rev-vdW-DF2 predicts that brucite-type H2CoO2 has a mean atomic volume of 7.7 A^3/atom.

DFT-PBE gives Mg5Ge (R32, no. 155) (remark: doubtful) a density of states within about 0.4 eV of the Fermi energy of 0.468 states/eV per atom.

HSE06+D3(BJ) predicts that zinc-blende GaP (F-43m) has a calculated largest energy gap near the Fermi level of 2.288 eV and a calculated HOMO-LUMO gap of 2.288 eV. When it is measured, the band gap is 2.26 eV (300 K).

DFT (LDA) predicts that a Ge atom occupying a Si lattice site (6-fold site) in NbReSi (P-62m, no. 189) (16.7% Ge doping) has a density of states within about 0.4 eV of the Fermi energy of 0.620 states/eV per atom.

DFT-r2SCAN gives a neutral Ga-on-As antisite defect (site 3 of 3) in ordered Ga0.5Al0.5P0.25As0.75 (P1, no. 1) (32-atom host supercell) a largest local magnetic moment (spin contribution) of 0.261 Bohr magnetons.

DFT-PBEsol gives the (110) face of CsCl-type caesium iodide (Pm-3m, no. 221) (9.6 Å thick layer) an average distance from each atom to its closest neighbor of 3.875 Å, a film thickness measured between the outermost atomic centers of 6.364 Å and a minimum atomic pair distance r_min of 3.849 Å.

SCAN gives the (100) face of rutile hafnium(IV) oxide (P4_2/mnm, no. 136) (12.1 Å thick layer) (remark: doubtful: it includes the strain energy of another functional's geometry) a surface formation energy of 1.50 J m-2.

PW91 gives the (100) face of yttrium monoaluminate perovskite (10.7 Å thick layer) an E_vac − E_VBM of 6.28 eV.

PET-OMAD-S (machine-learned potential) gives CuIn2 (C2/m, no. 12) a mean atomic volume of 20.0 A^3/atom.

DFT-PBEsol predicts that the (010) face of ordered Hf0.5Ti0.5O2 (Pc, no. 7) (4.9 Å thick layer) has an average distance from each atom to its closest neighbor of 1.899 Å, a film thickness measured between the outermost atomic centers of 4.162 Å and a minimum atomic pair distance r_min of 1.816 Å.

DFT-r2SCAN gives the (11-20) surface of Ga4AlAs5 (R3m) (4.1 Å film) an E_vac − E_VBM of 5.56 eV.

DFT-PBE predicts that a neutral vacant F site in ZrNbF6 (Fm-3m, no. 225) (32-atom host supercell) has a mean outward relaxation of the nearest neighbours around the defect of -0.579 Å and a max. displacement of host atoms of 0.662 Å.

DFT-r2SCAN gives Cl substituting for O (3-fold site) in SrSnO3 (Imma) (1 in 24) a unit-cell parameter a of 5.742 Å, a unit-cell edge length b of 8.361 Å, a c-axis length of 5.787 Å, a mean dopant-site bond length (CN = 2) of 2.462 Å and a change in cell volume per atom of 4.735 %.

MACE-MPA-0 (machine-learned potential) predicts that germanium-IV has a mean atomic volume of 21.7 A^3/atom. When Ge (Fd-3m) is measured, the volume is 22.63 Å³/atom (298 K, diffraction).

r2SCAN+rVV10 predicts that a Se atom occupying a Te lattice site in TaTe2 (tantalum(IV) telluride) (P6_3/mmc, no. 194) (1 out of 16) (remark: doubtful: it includes the strain energy of another functional's geometry) has a substitutional energy of -0.95 eV.

DFT (LDA) gives the (100) face of ordered TiSi0.5Ge0.5 (C2/m, no. 12) (8.7 Å thick layer) (remark: doubtful: it includes the strain energy of another functional's geometry) a surface formation energy of 1.37 J m-2.

DFT-r2SCAN predicts that a neutral native Si interstitial in BaSi6N8O (Imm2, no. 44) (32-atom host supercell) has a max. displacement of host atoms of 0.679 Å.

SevenNet-l3i5 (machine-learned potential) predicts that Mo3Co2Si3 (Cmcm, no. 63) has an enthalpy of formation of -0.46 eV atom⁻¹.

DFT-r2SCAN gives an As atom occupying a Si lattice site (site 2 of 5) in ordered TiSi0.875Ge0.125 (C2/m, no. 12) (1 out of 14) (remark: doubtful: it includes the strain energy of another functional's geometry) a substitutional energy of -0.11 eV.

DFT-PBE gives the (10-10) surface of lonsdaleite (C) (P63/mmc) (8.7 Å film, hydrogen-capped) an electron affinity (EA) of 0.94 eV.

rev-vdW-DF2 predicts that the (001) face of Na3AsS4 (sodium tetrathioarsenate) (P-42_1c, no. 114) (7.2 Å thick layer) has an E_vac − E_VBM of 6.36 eV.

DFT-PBE gives a (001) film of HfTa2Si6 (about 13 Å thick ({0001} on the underlying hexagonal axes), with V for the outermost Si) (remark: doubtful) a density of states within about 0.2 eV of the Fermi energy of 0.873 states/eV per atom.

DFT-PBEsol gives TiTaAl4 (Amm2, no. 38) a density of states within about 0.2 eV of the Fermi energy of 0.417 states/eV per atom.

rev-vdW-DF2 predicts that a freestanding sheet of ordered W0.5Mo0.5Te2 (Pmma, no. 51) (N = 3 layers) has an E_vac − E_VBM of 4.95 eV.